Simulation summary

With DFT-r2SCAN, we obtain for Ni3Pt4Sn (space group I4/mmm, #139) a volume of 14.2 Å³ per atom. Calculations on a neutral O vacancy (V_O) in Ba2CaO6Te (space group Fm-3m, #225) (O-rich) with DFT-r2SCAN yield an E_form of 3.97 eV. With r2SCAN+rVV10, against HSE06's band edges, we obtain for a Mn substitutional on In (Mn_In) in zinc blende AsIn (space group F-43m, #216) an acceptor ionization energy ΔE_A from the valence band edge of 0.16 eV and an ionisation energy of the defect's deepest level with respect to the closer band edge of 0.16 eV. With r2SCAN+rVV10, we obtain for Bi6In2Sr5 (space group Pbam, #55) a volume of 35.6 Å³ per atom. Calculations on Ca2MnO4 (space group Cmce, #64) with r2SCAN+rVV10 yield a volume of 11.4 Å³ per atom. Calculations on HfO4Zr (space group P-1, #2) with DFT-HSE06 yield a calculated minimum direct band gap of 5.44 eV. With r2SCAN+U, we obtain for Ca3CrFe12O48Ti16 (space group P1, #1) (remark: the magnetic order is undecided) a maximum local moment m_max of 3.44 μB, a μ_0M of 0.61 T and an energy advantage of parallel spin alignment over the best alternative arrangement of -2 meV per magnetic atom. Calculations on the (102) facet of B2Fe3Ni3 (space group P21, #4) with DFT-r2SCAN yield a workfunction of 4.68 eV. With r2SCAN+rVV10, we obtain for the (311) surface of Ni5S8 (space group F-43m) (no spin) a surface formation energy of 0.77 J/m². Calculations on Sc3MoN4 (space group P2/c) with r2SCAN (on a learned potential's structures, which DFT didn't relax again where its forces were small, with any size correction from that potential's own relaxations) (remark: here with no correction for the supercell's size) yield a diffusion barrier of interstitial copper along the most favourable path of 0.969 eV. With DFT-HSE06, we obtain for AuCu12O16P3 (space group Cm, #8) a calculated minimum direct band gap of 0.39 eV. Calculations on BiCaLaO6Sr (space group Pc, #7) with DFT-HSE06 yield a calculated energy gap of 3.91 eV. With DFT-r2SCAN, we obtain for the (211) surface of Zr4PdSi (space group P4/mcc) a workfunction of 3.95 eV. With DFT-r2SCAN, we obtain for MgGeO3 (space group Pbca) a volume of 11.3 Å³ per atom. Measurements on MgGeO3 (C2/c) find a volume of 10.88 Å³/atom (293 K, diffraction). With RPBE, we obtain for C2Ta2Zr (space group Immm, #71) a RPBE-calculated hydrogen adsorption energy ΔE_H* of -0.79 eV, a RPBE-calculated nitrogen adsorption energy ΔE_N* of -2.96 eV and a hydrogen adsorption energy minus nitrogen adsorption energy calculated with the RPBE functional of 2.174 eV. With DFT-r2SCAN, we obtain for the (001) facet of Cu9Si4Sr (space group I4/mcm, #140) a surface formation energy of 1.36 J/m². With DFT-r2SCAN, we obtain for a neutral Ni vacancy in Heusler Ni2HfAl (space group Fm-3m) a total magnetic moment change ΔM upon vacancy formation of 0.00 μB. Calculations on Sc2BiSe (space group R-3m) with DFT-r2SCAN yield an elongation of the equilibrium morphology of 1.02, a Wulff shape flatness of 1, a relative area of the most exposed facet family in the Wulff construction of 100 %, an average surface energy γ_avg of the Wulff particle of 0.448 J/m², a ΔE_f (5 nm particle) of -1.192 eV atom⁻¹ and a sphericity of the equilibrium crystal shape of 0.81. With DFT-r2SCAN, we obtain for Cu4Ga2Sr (space group I4/mmm, #139) a bulk modulus B_0 of 88 GPa. Calculations on ZnBe3Te4 (space group P-43m) with DFT-r2SCAN yield a magnetic moment per atom of 0.00 μB per atom. With DFT-r2SCAN, we obtain for Rb2BaNb2O7 (space group I4/mmm) a theoretical density of 5.42 g/cc and a cohesive energy of the solid of 5.86 eV atom⁻¹. Calculations on the (100) facet of antiperovskite CCo3Mg (space group Pm-3m, #221) (slab: large) with RPBE yield a RPBE-calculated hydrogen adsorption energy ΔE_H* of -0.45 eV. Calculations on Ga2GeTe (space group I-42d, #122) (carriers: electrons) with DFT-HSE06 yield a minimum vertical separation between the two lowest conduction bands near the CBM (HSE06) of 0.48 eV and a minimum vertical separation between the two lowest conduction bands near the CBM (HSE06, up to 5 eV) of 0.48 eV. With HSEsol, we obtain for zinc blende GaSb a volume of 28.1 Å³ per atom. Calculations on the (110) facet of MoO4Zn (space group C2/m, #12) with r2SCAN+U+rVV10 yield a surface formation energy of 0.39 J/m². With DFT-r2SCAN, we obtain for Mg3Rh2Y4 (space group P2/m, #10) a magnetic moment per atom of 0.00 μB per atom. With DFT-r2SCAN, we obtain for the (210) facet of SiW (space group P213, #198) a workfunction of 4.71 eV. With r2SCAN+rVV10, we obtain for Be3Co4Ge (space group P4/mmm, #123) a shear modulus G of 143 GPa and a tensile modulus of 354 GPa. With DFT-r2SCAN, we obtain for NaNdO8Se2 (space group P-1, #2) an E_form of -1.67 eV atom⁻¹. Calculations on SrAl2Sb2O7 (space group R32) with DFT-HSE06 yield a calculated minimum direct band gap of 4.69 eV and a bandgap calculated with spin–orbit coupling (SOC) of 4.36 eV. With an optimally tuned hybrid with spin-orbit coupling, we obtain for β-Al2Te3 a calculated energy gap of 2.85 eV. When Al2Te3 (phase not stated) is measured, the band gap is 2.5 eV. With r2SCAN+rVV10, we obtain for the (10-1) facet of Cs2NiTaTe4 (space group C2/c, #15) a surface formation energy of 0.22 J/m².